First-principles data

## TlCu3O2 [P-3m1]
r²SCAN+rVV10 results
calculated lowest direct bandgap: 0.83 eV

## orthorhombic LiInF<sub>4</sub> (lithium indium fluoride) [No. 60]
r²SCAN+rVV10 results
remark: or more
largest principal effective mass of holes: 50 m_0

## triclinic MgMoO<sub>3</sub> (magnesium molybdenum oxide) [No. 2], (012)-oriented surface
r2SCAN results
surface energy σ: 1.20 J m⁻²

## tetragonal ThTa<sub>9</sub> intermetallic [No. 129], (001)-oriented surface
r2SCAN results
surface energy σ: 0.82 J m⁻²

## AcPdAlSi2 [I4mm], (101) surface
r2SCAN results
surface energy σ: 1.30 J m⁻²

## cubic solid solution of 30% AlN in GaN doped with magnesium to 10^16 cm⁻³ and grown at an anion share of 1 and a temperature of 750 °C
VASP (PBEsol with hybrid band edges) results
acceptor ionization energy: 0.222 eV

## hexagonal AgCuO<sub>2</sub> (silver copper oxide) [No. 194], (21-30)-oriented surface
r2SCAN results
surface energy σ: 0.99 J m⁻²

## tetragonal ZrNbSb (zirconium niobium antimonide) [No. 139]
r2SCAN results
formation energy from the elements: -0.63 eV per atom

## RhSiAs [P21/c]
r2SCAN results
mass density: 7.09 g cm⁻³
ΔE vs. competing phases: 123 meV atom⁻¹
cohesive energy per atom: 4.81 eV per atom
density of states at the Fermi level: 0.26 per eV per atom

## monoclinic ordered Hf<sub>0.5</sub>Zr<sub>0.5</sub>Br<sub>2</sub>Cl<sub>2</sub> [No. 13]
r²SCAN+rVV10 results
calculated electronic band gap: 3.06 eV

## HgI3Cl [P1]
r²SCAN+rVV10 results
formation energy from the elements: -0.33 eV per atom

## MoC/HfO<sub>2</sub>/SiO<sub>2</sub> stack (t_HfO<sub>2</sub> = 1.8 nm, t_SiO<sub>2</sub> = 0.7 nm) with 2 cap-plane Al and 2 oxygen-plane N atoms
PBEsol results
work per unit area to separate the interface into two free surfaces: 6.94 J m⁻²

## orthorhombic Mg<sub>3</sub>NiPd<sub>2</sub> intermetallic [No. 65], (010)-oriented surface
learned potential, on a structure that it relaxed and DFT didn't results
ΔE<sub>ads</sub> of C* (MLFF energy, MLFF-optimised geometry): 3.77 eV
adsorption energy E<sub>ads</sub> of CH<sub>3</sub> (structure optimized and energy computed with a machine-learning interatomic potential): 0.71 eV
ΔE<sub>ads</sub>(C) − ΔE<sub>ads</sub>(CH<sub>3</sub>) (MLIP energies, MLIP-relaxed geometry): 3.06 eV

## tetragonal KMgP (potassium magnesium phosphide) [No. 129], H<sub>i</sub> defect
r²SCAN+rVV10, against HSE06's band edges results
donor energy level below the bottom of the conduction band: 1.04 eV
H<sub>i</sub> acceptor level above the VBM: 1.54 eV
distance of the deepest charge transition level from the closer band edge: 1.04 eV

## orthorhombic SrThIr intermetallic [No. 63]
r²SCAN+rVV10 results
cell volume per atom: 32.1 Å³/atom

## solid solution of 47 mol% InP in AlP, Zn-doped at a level of 10^16.6 cm⁻³, after growth at 720 °C with anion share 0.9
VASP (PBEsol) results
base-10 logarithm of the hole concentration per cm³: 16.57
log10 of the compensating charge concentration in cm⁻³: 15.07
common logarithm of the solubility per cubic centimeter: 18.85
thermodynamic supersaturation: -0.532 eV

## cubic Ag<sub>2</sub>MgBr<sub>4</sub> (silver magnesium bromide) [No. 227], ion: Ag, by: vacancy, directions: 3
PBEsol (on a learned potential's structures, which DFT didn't relax again where its forces were small, with any size correction from that potential's own relaxations) results
activation barrier for silver vacancy migration in three dimensions: 0.06 eV

## tetragonal YMgPb intermetallic [No. 139], (001)-oriented surface
PBE results
surface energy σ: 0.64 J m⁻²

## triclinic F9 H7 K2(1-11) slab [No. 1]
r²SCAN+rVV10 results
surface energy σ: 0.20 J m⁻²

## Hf2Pb [P4/nmm]
r²SCAN+rVV10 results
formation energy from the elements: 0.03 eV per atom

## cubic Nb<sub>3</sub>Os intermetallic [No. 225], O<sub>i</sub> defect
r2SCAN results
O–host binding energy for a single guest atom: 1.59 eV
lattice volume expansion due to a single oxygen interstitial: 9.0 Å3
net spin moment change of the simulation cell after inserting one oxygen atom: 0.00 μ_B

## LaAuAl [Pnma]
r2SCAN results
magnetic moment per atom: 0.00 μB/atom

## {Ca7Lu5}[Mg3Sc3Al2](Si10Al2)O48:Ce
ΔSCF with PBEsol results
luminescence energy: 2.412 eV

## rhombohedral As1 Nb1 S2 [No. 166]
r²SCAN+rVV10 results
mass density: 4.73 g cm⁻³
ΔE vs. competing phases: 16 meV atom⁻¹
cohesive energy per atom: 4.90 eV per atom
density of states at the Fermi level: 0.40 per eV per atom

## monoclinic YSnF<sub>7</sub> (yttrium tin fluoride) [No. 14]
HSE06 results
calculated electronic band gap: 7.67 eV

## NC–Si–O–Si–H surface dimer under +2% strain
PBE results
strain and steric energy penalty: 0.23 eV per dimer
ionisation energy I: 6.66 eV

## tetragonal Pt<sub>3</sub>Si (platinum silicide) [No. 140]
r2SCAN results
magnetic moment per atom: 0.00 μB/atom

## cubic GaN crystal with 10^15.7 magnesium atoms per cubic centimeter, grown at 800 °C and anion share 1 in a hydrogen ambient of 10^−1 bar and subsequently heat-treated at 800 °C
HSE (33% exact exchange) results
remark: hydrogen from H2 or its compound with the anion, whichever gives it the lower chemical potential
acceptor ionization energy: 0.351 eV

## monoclinic Pb<sub>7</sub>BeI<sub>16</sub> (lead beryllium iodide) [No. 8], spin polarisation off
rev-vdW-DF2 results
calculated electronic band gap: 2.29 eV

## Hf<sub>2</sub>CS MAX phase [No. 194]
r2SCAN results
formation energy from the elements: -1.49 eV per atom

## L10 iron palladium
r2SCAN results
max. atomic moment: 3.26 μ_B
saturation magnetisation μ_0M_s: 1.49 T
magnitude of the spin polarisation P at the Fermi energy: 59 %
ferromagnetic stabilization energy relative to the lowest competing magnetic order: 88 meV per magnetic atom
lab value: ordered moment 3.01 μB (for Fe, extrapolated from room temperature to 0 K, by neutron diffraction); FePd (L1_0, P4/mmm): saturation magnetisation 1.382 T (298 K)

## orthorhombic Ba<sub>2</sub>PtH<sub>6</sub> (barium platinum hydride) [No. 64]
PET-MAD corrected by r²SCAN, by classical dynamics results
remark: an upper limit
log10 of the H tracer diffusion coefficient (or its upper bound) at 600 K with 2% H vacancies, from MD with a DFT-corrected potential: -7.82 cm²/s
log₁₀ σ_H (ionic, 600 K, 2% of H sites vacant, value or upper limit): -2.57 log₁₀ of S/cm